formula	space group	system	method	remark	result	measured
Fe5Co3Ni2	R-3m	double counting: fixed, bands: pbesol, kelvin: 600	PBEsol+DMFT at 600 K with a fixed double counting, paramagnetic	-	paramagnet's gap by DMFT 0.0 eV; paramagnet's largest lasting local moment along one axis by DMFT 2.46 μB; largest instantaneous local moment along one axis by DMFT 2.71 μB	-
HgCdGeSiP4	I-4, No. 82	light: lamp, lifetime: 1, gap: HSE06, bands: semilocal	AMSET (on r2SCAN's bands)	-	mobility of electrons in the cell 548.0 cm²/(V s); mobility of holes in the cell 165.5 cm²/(V s)	-
Ag10W3O14	P2, No. 3	-	r2SCAN meta-GGA	-	formation energy -1.09 eV per atom	-
Na3CaW4N8	R3m, No. 160	-	r2SCAN meta-GGA	-	formation energy -0.66 eV per atom	-
VMoN2	P63/mmc, No. 194	-	r2SCAN meta-GGA	-	density 7.54 g/cm³; energy above competing phases 131 meV/atom; cohesive energy 5.79 eV/atom; states at Fermi level 0.32 per eV per atom	-
Y2ScFe6Os3B6	R-3m	-	r2SCAN meta-GGA	-	formation energy -0.34 eV per atom	-
MnFeSi5	P-1, No. 2	-	r2SCAN meta-GGA	-	volume 13.1 Å³ per atom	-
MgCoPt2	P4/mmm, No. 123	-	DFT (PBEsol)	-	shear modulus 89 GPa; Young's modulus 229 GPa	-
FeSnAs	P21/m, No. 11	-	r2SCAN+rVV10	-	magnetic moment 0.00 μB per atom	-
PbAu2O5	Imma, No. 74	-	r2SCAN+rVV10	-	calculated band gap 1.26 eV	-
BaY2TiO6	Cmcm, No. 63	-	r2SCAN meta-GGA	-	magnetic moment 0.00 μB per atom	-
PrMn2Si2	I4/mmm	(001) surface	r2SCAN meta-GGA	-	work function 2.41 eV	-
Cu6InP3	Pmm2, No. 25	-	PET-MAD, harmonic, on a structure that the potential relaxed and DFT didn't	-	lowest optical phonon at Γ (negative if imaginary) by a learned potential 11 cm⁻¹; highest phonon at Γ without the LO shift by a learned potential 371 cm⁻¹; lowest phonon among the waves that double the cell (negative if imaginary) by a learned potential 5 cm⁻¹; most imaginary phonon (negative, or 0 if there is none) by a learned potential 0 cm⁻¹; top of the phonon spectrum by a learned potential 371 cm⁻¹; mean phonon frequency by a learned potential 181 cm⁻¹	-
Mn3CAs	P-4m2, No. 115	-	r2SCAN meta-GGA	-	bulk modulus 93 GPa	-
Mo3CrFe6Ge2	P3m1, No. 156	-	r2SCAN meta-GGA	-	largest atomic moment 2.70 μB; magnetisation 1.20 T; size of the spin polarisation at Fermi level 50 %; lead of parallel spins over the best other order 11 meV per magnetic atom	-
manganese silicon nitride	I-42d, No. 122	double counting: fixed, bands: r2scan, kelvin: 600	r2SCAN+DMFT at 600 K with a fixed double counting, paramagnetic	-	paramagnet's gap by DMFT 1.9 eV; paramagnet's largest lasting local moment along one axis by DMFT 4.52 μB; largest instantaneous local moment along one axis by DMFT 4.57 μB	MnSiN2 (Pna21): band gap 3.5 eV (powder, diffuse reflectance)
Rh3F4	P1	-	r2SCAN meta-GGA	-	volume 12.1 Å³ per atom	-
SiTeS	Cc	light: 450, lifetime: 1, gap: HSE06, bands: semilocal	HSE06, with r2SCAN's spin-orbit correction	-	calculated band gap in the cell 2.40 eV	-
Cu2CoSbO5	C2/m, No. 12	-	r2SCAN+U+rVV10	-	formation energy -1.12 eV per atom	-
Ba2Ag(PO4)2	P21/c, No. 14	-	HSE06 hybrid DFT	-	calculated least direct gap 2.06 eV	-
Sc6Hf2H15	Imm2	(010) surface	r2SCAN meta-GGA	-	surface energy 1.47 J/m²	-
SiB2CS2	P3m1, No. 156	-	r2SCAN meta-GGA	-	magnetic moment 0.00 μB per atom	-
Pr5GdO8	P3m1, No. 156	-	r2SCAN meta-GGA	4f moments left out	magnetic moment 0.00 μB per atom	-
NiFe4W3O16	C2	-	r2SCAN+U	-	density 7.01 g/cm³; energy above competing phases 50 meV/atom	-